## Al2PAs (P-4m2), on the lattice of Ga2PAs
GW (G₀W₀@PBE) results
theoretical band-gap energy: 1.9 eV

## MgGeN2 (I-42d, #122)
HSE06@PBE results
theoretical band-gap energy: 3.9 eV
observed: MgGeN2 (Pna21): band gap = 4.28 eV (film, optical transmittance)

## BaAl2B2O7 (R32)
revPBE+D3 results
remark: doubtful
directional harmonic mean hole mass ⟨1/m_h*⟩⁻¹: 4.956 m₀

## HfNbTi2Si4 (Pmmm, #47), under biaxial strain of +1.5% in the (100) plane
DFT-PBEsol results
D(E) averaged from about 0.2 eV below to about 0.2 eV above E_F: 0.563 states/eV per atom
strain energy E_s: 3.947 meV atom⁻¹
average in-plane stress (σ_xx + σ_yy)/2 (tensile > 0): 2.957 GPa